Simulation summary

Within PBEsol, cubic cesium thallium manganese chloride Cs2TlMnCl6 [Fm-3m, no. 225] is found to have a volumetric mass density of 4.162 g/cm³, an average nearest-neighbor distance of 2.704 Å, a lattice constant a of 10.56 Å and a mean distance between the Cl site and its first-shell neighbors of 2.380 Å.

Experimentally, GeTe (Fm-3m) has a volume of 27.27 Å³/atom (diffraction). alpha-GeTe [R3m] was studied in PBEsol, where its volume per atom equals 26.2 Å³/atom.

Within PBE+U, monoclinic magnesium manganese osmium oxide Mg2MnOsO6 [P21/c, no. 14] is found to have a computed gap between occupied and unoccupied bands at the sampled k-points (may overestimate the band gap, reported as 0 below 0.1 eV) of 0.19 eV.

Within rev-vdW-DF2, trigonal C4GeSi3Zr2 [P3m1, no. 156] is found to have a volumetric mass density of 4.673 g/cm³, an average nearest-neighbor distance of 2.038 Å, a lattice constant a of 3.171 Å, a c lattice constant of 15.81 Å and a mean distance between the Zr site and its first-shell neighbors of 2.122 Å.

Within PBEsol, tetragonal osmium sesquisilicide (Os2Si3) [P-4c2, no. 116] is found to have an electron effective mass m* of 0.32 m₀.

Ga5AlAs6 [R3] (+1.2% biaxial strain in the (0001) plane) was studied in PBEsol, where its elastic strain energy equals 3.283 meV atom⁻¹ and its mean in-plane stress (negative in compression) equals 1.889 GPa.

K2Na2OI2 [I4/mmm] (+1.2% biaxial strain in the (001) plane) was studied in PBEsol, where its lattice constant a equals 5.275 Å, its c lattice constant equals 15.41 Å, its volumetric mass density equals 3.051 g/cm³, its average nearest-neighbor distance equals 2.586 Å, its minimum first-shell distance around Na equals 2.218 Å and its maximum distance from Na to its first-shell neighbors equals 2.218 Å.

orthorhombic hafnium silicate (HfSiO4) [Ima2, no. 46] was studied in r2SCAN, where its computed Eg (direct) equals 5.090 eV.

Within SevenNet-0 (machine-learned potential), orthorhombic platinum nickel silicide Pt3NiSi4 [Cmc21, no. 36] (-1% biaxial strain in the (001) plane) is found to have an elastic strain energy of 1.260 meV atom⁻¹ and a mean in-plane stress (negative in compression) of -1.460 GPa.

monoclinic HZO (HfZrO4) [P21/c, no. 14] was studied in PBE, where its computed energy band gap equals 3.77 eV.

TaWC2 [Imma] was studied in PET-OMAD-S (machine-learned potential), where its volume per atom equals 10.6 Å³/atom.

tetragonal cadmium scandium sulfide CdSc2S4 [I-4, no. 82] was studied in PET-MAD-S 1.6 (machine-learned potential), where its lowest zone-center optical phonon frequency (negative if imaginary) equals 76.34 cm^-1.

Within PBE, orthorhombic yttrium gallium nitride YGa2N3 [Cmcm, no. 63] (on the lattice of YSc2N3) (remark: without LO-TO splitting) is found to have an ω_max(Γ) of 664 cm^-1.

Within r2SCAN, SnSi2O6 [C222] (on the lattice of GeSi2O6) (remark: doubtful) is found to have a direction-averaged hole mass mh (harmonic mean) of 2.042 m₀.

Within r²SCAN+D3(BJ), ZrMoS4 [P-6m2] is found to have a volume per atom of 20.0 Å³/atom.

When TiNi (P21/m) is measured, the volume is 13.70 Å³/atom (diffraction). TiNi [P-6m2] was studied in PBEsol, where its volume per atom equals 13.2 Å³/atom.